trigonal Ba3O2S (space group P-3m1, trigonal)
functional: HSE06
V/N: 24.5 Å^3/atom

InAl2As3 (space group I-4m2)
functional: GFN1-xTB (tight binding)
remark: doubtful: it relaxed to a cell whose proportions differ from the given one's by over 8%
V/N: 23.0 Å^3/atom

orthorhombic CO4Si (space group C2221, orthorhombic)
functional: TM
V/N: 9.8 Å^3/atom

tetragonal Ge2NbTiZr2 (space group P-4m2, tetragonal)
functional: HSE06
V/N: 18.2 Å^3/atom

trigonal AsGa6P2Sb3 (space group P3m1, trigonal), [0001] axis strained uniaxially by +2.4%
functional: GAM
V/N: 27.1 Å^3/atom

Heusler GaNbNi2
functional: PBEsol
V/N: 12.9 Å^3/atom

monoclinic GaN2Sc (space group P2/m, monoclinic)
functional: PET-OMAD-S (machine-learned potential)
V/N: 10.3 Å^3/atom

orthorhombic Pb3S2Se2Sn (space group Cmmm, orthorhombic), at 6 GPa
functional: HISS+SOC
V/N: 24.8 Å^3/atom

monoclinic FLuO
functional: HSE06
V/N: 13.5 Å^3/atom

BaPdZnSi (space group R3m)
functional: HSE06
V/N: 23.8 Å^3/atom

monoclinic Ge4SiSn3 (space group Cm, monoclinic), at 2 GPa
functional: HSE06
V/N: 26.1 Å^3/atom

hexagonal As2BaCa (space group P-6m2, hexagonal), [1-100] axis strained uniaxially by +2%
functional: PET-OMat-S+D3(BJ) (machine-learned potential)
V/N: 31.0 Å^3/atom

orthorhombic PdRb2S2 (space group Immm, orthorhombic), [100] axis strained uniaxially by +1%
functional: PET-MAD-S 1.6 (machine-learned potential)
V/N: 26.5 Å^3/atom

Cd2SeTe (space group I-42d)
functional: HSE06
V/N: 32.0 Å^3/atom

orthorhombic GaMgRu (space group Cmcm, orthorhombic)
functional: HSE06
V/N: 15.7 Å^3/atom

LT-GePtTi, [110] axis strained uniaxially by +0.75%
functional: PET-OMAD-S (machine-learned potential)
V/N: 17.3 Å^3/atom

Nb3Mn2Fe (space group P4/mmm)
functional: MACE-MPA-0 (machine-learned potential)
V/N: 14.5 Å^3/atom

rhombohedral Cl3InK (space group R3, rhombohedral), -0.5% equibiaxial strain in (0001)
functional: PET-OMAD-S (machine-learned potential)
V/N: 30.7 Å^3/atom

orthorhombic HgSeTe3Zn3 (space group Pmm2, orthorhombic)
functional: HISS+SOC
V/N: 28.3 Å^3/atom

trigonal Br6GeRbSc (space group P312, trigonal)
functional: LDA
V/N: 32.8 Å^3/atom

cubic AsCaNa (space group F-43m, cubic)
functional: MS2
V/N: 27.6 Å^3/atom

rutile O2Sn (space group P42/mnm, tetragonal)
functional: GAM
V/N: 12.7 Å^3/atom
experiment: volume 11.92 Å³/atom (diffraction)

delafossite CuO2Sc (space group R-3m, rhombohedral), [1-100] axis strained uniaxially by -1.6%
functional: r2SCAN
V/N: 12.6 Å^3/atom
experiment: unstrained CuO2Sc (R-3m): volume 12.75 Å³/atom (diffraction)

monoclinic Cd3MgTi8 (space group C2/m, monoclinic)
functional: r2SCAN
V/N: 18.2 Å^3/atom